First-principles data

## Pd5Cu12As6 (P31m)
r2SCAN results
G: 23 GPa
Young's modulus (Y): 66 GPa

## K3HgInS4 (P212121)
r2SCAN results
G: 10 GPa
Young's modulus (Y): 26 GPa

## CdSe (Fm-3m)
r²SCAN+rVV10 results
G: 35 GPa
Young's modulus (Y): 92 GPa
measured: CdSe (P63mc): shear modulus 15.3 GPa, Young's modulus 50 GPa

## La8CoTe7 (Fm-3m)
r²SCAN+rVV10 results
G: 30 GPa
Young's modulus (Y): 76 GPa

## K2Pt8Zn (R-3m)
r2SCAN results
G: 62 GPa
Young's modulus (Y): 163 GPa

## La4Si2PO8Cl (P21)
r²SCAN+rVV10 results
G: 23 GPa
Young's modulus (Y): 61 GPa

## Ag3Ge5P6 (I-43m)
r2SCAN results
G: 41 GPa
Young's modulus (Y): 103 GPa

## Zn4GaSbSe8 (P-4)
r²SCAN+rVV10 results
G: 25 GPa
Young's modulus (Y): 62 GPa

## Co3NiPt5 (C2)
r2SCAN results
G: 93 GPa
Young's modulus (Y): 246 GPa

## FeNi3Si2P10 (P-1)
r2SCAN results
G: 101 GPa
Young's modulus (Y): 246 GPa

## ordered Ba0.5Sr0.5I2 (P2/m)
r²SCAN+rVV10 results
G: 5 GPa
Young's modulus (Y): 14 GPa

## La10Zn6O21 (Fmm2)
r²SCAN+U results
G: 50 GPa
Young's modulus (Y): 133 GPa

## CsSc2As2 (I4/mmm)
r²SCAN+rVV10 results
G: 14 GPa
Young's modulus (Y): 36 GPa

## TaSn2 (Fddd)
r2SCAN results
G: 53 GPa
Young's modulus (Y): 137 GPa

## PbY7N7 (P4/mmm)
r2SCAN results
G: 71 GPa
Young's modulus (Y): 181 GPa

## Lu6Os6Ga16Si (R3m)
r2SCAN results
G: 71 GPa
Young's modulus (Y): 176 GPa

## B2 RuAl (Pm-3m)
r2SCAN results
G: 116 GPa
Young's modulus (Y): 297 GPa
measured: shear modulus 106 GPa (polycrystal, experimental column of Table 8), Young's modulus 271 GPa (polycrystal, experimental column of Table 8)

## Sr2YSc2O6 (I4/mmm)
r2SCAN results
G: 68 GPa
Young's modulus (Y): 174 GPa

## LiFeO2 (Fd-3m)
r²SCAN+U results
G: 84 GPa
Young's modulus (Y): 210 GPa

## LuTa2C3 (C2/m)
r2SCAN results
G: 208 GPa
Young's modulus (Y): 495 GPa

## ordered HfNiSn0.5Ge0.5 (P-4m2)
r²SCAN+rVV10 results
G: 91 GPa
Young's modulus (Y): 227 GPa

## NiAl4GeO9 (P-1)
r²SCAN+U results
G: 138 GPa
Young's modulus (Y): 348 GPa

## Tl2Mo3O12 (R-3)
r²SCAN+U results
G: 10 GPa
Young's modulus (Y): 24 GPa

## ScTaFe4 (P-6m2)
r2SCAN results
G: 91 GPa
Young's modulus (Y): 227 GPa

## YBi(BO3)2 (R-3)
r2SCAN results
G: 53 GPa
Young's modulus (Y): 140 GPa

## Sc2Hf2Zr3NbN8 (Cmmm)
LDA results
G: 176 GPa
Young's modulus (Y): 439 GPa

## MgNi8Zn10Ga2Ge3 (Cm)
r²SCAN+rVV10 results
G: 52 GPa
Young's modulus (Y): 139 GPa

## SnP2N4 (Pna21)
r²SCAN+rVV10 results
G: 73 GPa
Young's modulus (Y): 178 GPa

## LaNi4B (P6/mmm)
r2SCAN results
G: 71 GPa
Young's modulus (Y): 186 GPa

## MgAl2Se4 (Pc)
r²SCAN+rVV10 results
G: 21 GPa
Young's modulus (Y): 53 GPa

## GaAl2Se3 (P63/mcm)
r²SCAN+D4 results
G: 17 GPa
Young's modulus (Y): 43 GPa

## Ag2Hg2SiSe2S3 (C2)
r2SCAN results
G: 13 GPa
Young's modulus (Y): 35 GPa